First-principles data

1. zincblende boron phosphide (#216), +0.75% (001) biaxial strain: PBEsol mean atomic volume 11.9 Å³ per atom [measured: unstrained BP (F-43m): volume 11.68 Å³/atom (diffraction)]
2. MgGaAlO4 (#74), +1% (001) biaxial strain: PBE mean atomic volume 10.3 Å³ per atom
3. CdZnS2 (#115), +0.5% (110) biaxial strain: Stillinger-Weber (force field) mean atomic volume 22.3 Å³ per atom
4. Ba2YCu3O8 (#123), -2% (001) biaxial strain: r2SCAN mean atomic volume 12.0 Å³ per atom
5. K4HgAs2 (#166): PBE mean atomic volume 39.3 Å³ per atom [measured: volume 37.93 Å³/atom (diffraction)]
6. γ-lithium arsenate (#62), -0.75% (001) biaxial strain: PBE mean atomic volume 11.0 Å³ per atom
7. GeSnO2 (#99): rev-vdW-DF2 mean atomic volume 16.0 Å³ per atom
8. Hf2CuAl (#156): PBE mean atomic volume 18.7 Å³ per atom
9. PbCdS2 (#156): WC mean atomic volume 29.1 Å³ per atom
10. Ca3ZnCu2O6 (#10): PBE mean atomic volume 12.2 Å³ per atom
11. Li8SiGeO8 (#38), +1% uniaxial strain parallel to [010]: PET-MAD-S 1.6 (machine-learned potential) mean atomic volume 9.2 Å³ per atom
12. ReSSe (#164), +1% (0001) biaxial strain: PBE+D3(BJ) mean atomic volume 18.1 Å³ per atom
13. CoAu2Cu3 (#10), +1% (001) biaxial strain: PBE mean atomic volume 14.1 Å³ per atom
14. Mg2CdZn3Se6 (#156), +0.5% (11-20) biaxial strain: CHGNet 0.3.0+D3(BJ) (machine-learned potential) mean atomic volume 24.7 Å³ per atom
15. Cd4HgSe5 (P3m1), -1.2% biaxial strain in the (0001) plane: Stillinger-Weber (force field) mean atomic volume 27.3 Å³ per atom
16. PdNi (#187), AFM, alternating (10-10) planes: PBE mean atomic volume 13.4 Å³ per atom
17. Mn2Ag4GaSn (#166): PET-OMat-S (machine-learned potential) mean atomic volume 17.6 Å³ per atom
18. InAlP2 (#115): PET-OMAD-S+D3(BJ) (machine-learned potential) mean atomic volume 22.2 Å³ per atom
19. Cd2FeClBr5 (#156), -2.25% (0001) biaxial strain: rVV10 mean atomic volume 26.5 Å³ per atom
20. AgGaSeTe (P4/mmm): PBE mean atomic volume 23.3 Å³ per atom
21. InAl2N3 (#8), +2% (010) biaxial strain: SevenNet-l3i5 (machine-learned potential) mean atomic volume 12.6 Å³ per atom
22. YAl2GaN4 (#65), +1.5% (010) biaxial strain: PET-OMAD-S (machine-learned potential) mean atomic volume 10.4 Å³ per atom
23. VNb (#11): PBE mean atomic volume 15.9 Å³ per atom
24. Al2WMo (#12), -2% (001) biaxial strain: r2SCAN mean atomic volume 14.7 Å³ per atom
25. platinum (#225): LDA mean atomic volume 14.8 Å³ per atom [measured: volume 15.08 Å³/atom (diffraction)]
26. Al2NP (#31): r2SCAN mean atomic volume 14.6 Å³ per atom
27. GaInO3 (#12), under 6 GPa: PBE mean atomic volume 11.7 Å³ per atom [measured: GaInO3 (P63/mmc) at ambient pressure: volume 11.42 Å³/atom (diffraction)]
28. CdSiN2 (R3m), at 4 GPa: rSCAN mean atomic volume 11.9 Å³ per atom
29. HZO (#4), +3% (010) biaxial strain: MACE-MPA-0 (machine-learned potential) mean atomic volume 12.1 Å³ per atom
30. bcc molybdenum: rev-vdW-DF2 mean atomic volume 15.6 Å³ per atom [measured: volume 15.57 Å³/atom (diffraction)]
31. Ga4AlSb5 (#119): LDA mean atomic volume 27.9 Å³ per atom
32. TaNbO5 (P2/m), -2.4% biaxial strain in the (001) plane: r2SCAN mean atomic volume 16.6 Å³ per atom